Crystal  Symmetry  Case  experiment  Functional  Remark  Result
CuAl6  C2/m  neutral Al vacancy (next to 11 Al and 1 Cu), Cu-rich case, periodic cell with 28 atoms  -  PBE  -  energy of formation 0.6 eV
GeSi4C4Sn  P3m1  neutral C vacancy (site 1 of 4), 30-atom supercell  -  PBEsol  -  D(E) averaged from about 0.4 eV below to about 0.4 eV above EF 0.125 states/eV per atom
Bi2GeO5  Cmc21  neutral F interstitial, 32-atom cell  Bi2GeO5 (orthorhombic, Cmc21): optical gap 3.35 eV (powder, nanostructure, from absorption edge near 370 nm, nanosheet microflowers, UV-vis diffuse reflectance)  r2SCAN  -  computed largest spacing between adjacent energy levels near the Fermi level 2.691 eV; computed energy separation between the highest filled and lowest empty states 0.375 eV
hunchunite (Au2Pb)  -  substitutional Sb on the Pb site, sublattice concentration 1/8  -  PBE  doubtful: it includes the strain energy of another functional's geometry  energy of substitution 0.2 eV
TaNbN  P31m  substitutional Cl on the N site (site 2 of 2), sublattice concentration 1/9  -  r2SCAN  -  unit-cell parameter a 5.369 angstrom; length of lattice vector c 5.002 angstrom; avg. dopant–NN distance (6 neighbors) 2.342 angstrom; volume change per atom 3.584 %
3R-LaCuO2  -  -  -  HSE06  -  computed lowest direct band-gap energy E_dir 4.194 eV
ordered Hf0.5Zr0.5N  Pmmn  (100) slab, 6.3 Å thick layer  -  PBE  -  D(E) averaged from about 0.2 eV below to about 0.2 eV above EF 0.622 states/eV per atom
Sc2GaN3  P-3m1  (10-10) slab, 10.9 Å thick layer  -  PBE  -  valence band maximum below the vacuum level 4.3 eV
TaNbO5  C2/m  -  -  PBEsol  -  mixing enthalpy with respect to Cmmm Ta2O5 and Cmmm Nb2O5 -0.107 meV atom⁻¹
rhombohedral indium zinc sulfide  -  -  optical gap 2.99 eV (from a fit that assumes a direct allowed transition, at 91 K, by optical absorption, on a single crystal)  HSE06@PBE  -  computed largest spacing between adjacent energy levels near the Fermi level 1.389 eV; computed energy separation between the highest filled and lowest empty states 1.389 eV
ordered Sn0.5Si0.5O2  P-42_1m  (100) slab, 8.9 Å thick layer  -  PBE  -  EA 5.3 eV
antifluorite Mg2Ge  Fm-3m  (111) surface, 3.7 Å film  -  r2SCAN  -  avg. NN distance rNN 2.705 angstrom; distance between the top and bottom atomic planes of the slab 1.535 angstrom; closest atom–atom distance 2.705 angstrom